With PBEsol, we obtain for calcite-type AlBO3 a calculated density of 3.564 g cm⁻³, a mean nearest-neighbour distance of 1.492 angstrom, a unit-cell parameter a of 4.485 angstrom, a c lattice constant of 13.77 angstrom and a mean nearest-neighbour (NN) distance of aluminum for a coordination number of 6 of 1.932 angstrom. As measured, it has a = 4.464, c = 13.745 Å (diffraction).

With PBE, we obtain for GaInSc2N4 (#139) a calculated density of 5.932 g cm⁻³, a mean nearest-neighbour distance of 2.210 angstrom, a unit-cell parameter a of 4.525 angstrom, a c lattice constant of 9.036 angstrom, a mean nearest-neighbour (NN) distance of indium for a coordination number of 6 of 2.306 angstrom and a mean nearest-neighbour (NN) distance of gallium for a coordination number of 6 of 2.217 angstrom.

Calculations on Cs2AgVO4 (Cmc21) with PBEsol yield a calculated density of 5.041 g cm⁻³, a mean nearest-neighbour distance of 2.102 angstrom, a unit-cell parameter a of 6.065 angstrom, a unit-cell parameter b of 12.74 angstrom, a c lattice constant of 8.328 angstrom and a mean nearest-neighbour (NN) distance of silver for a coordination number of 4 of 2.275 angstrom.

Calculations on Ga3InAl2N6 (#12) with PBE yield a calculated density of 6.456 g cm⁻³, a mean nearest-neighbour distance of 2.067 angstrom, a unit-cell parameter a of 5.258 angstrom, a unit-cell parameter b of 9.148 angstrom, a c lattice constant of 5.238 angstrom and a conventional unit cell angle β of 109.4 deg.

Calculations on InAlSb2 (#115) with LDA yield a calculated density of 5.226 g cm⁻³, a mean nearest-neighbour distance of 2.682 angstrom, a mean nearest-neighbour (NN) distance of indium for a coordination number of 4 of 2.766 angstrom and a mean nearest-neighbour (NN) distance of aluminum for a coordination number of 4 of 2.654 angstrom.

With PBE, we obtain for FeAlLa2O6 (#123) a calculated density of 6.799 g cm⁻³, a mean nearest-neighbour distance of 2.057 angstrom, a mean nearest-neighbour (NN) distance of aluminum for a coordination number of 6 of 1.897 angstrom and a mean nearest-neighbour (NN) distance of iron for a coordination number of 6 of 1.924 angstrom.

With PBE, we obtain for Sn4SiGe3 (#8) a calculated density of 5.098 g cm⁻³, a mean nearest-neighbour distance of 2.583 angstrom, a unit-cell parameter a of 16.13 angstrom, a unit-cell parameter b of 4.364 angstrom, a c lattice constant of 7.543 angstrom and a conventional unit cell angle β of 117.8 deg.

Calculations on Hg3Zn3TeS2Se3 (P31m) with PBE yield a calculated density of 6.375 g cm⁻³, a mean nearest-neighbour distance of 2.500 angstrom, a unit-cell parameter a of 7.287 angstrom, a c lattice constant of 6.948 angstrom, a mean nearest-neighbour (NN) distance of sulfur for a coordination number of 4 of 2.523 angstrom and a mean nearest-neighbour (NN) distance of tellurium for a coordination number of 4 of 2.765 angstrom.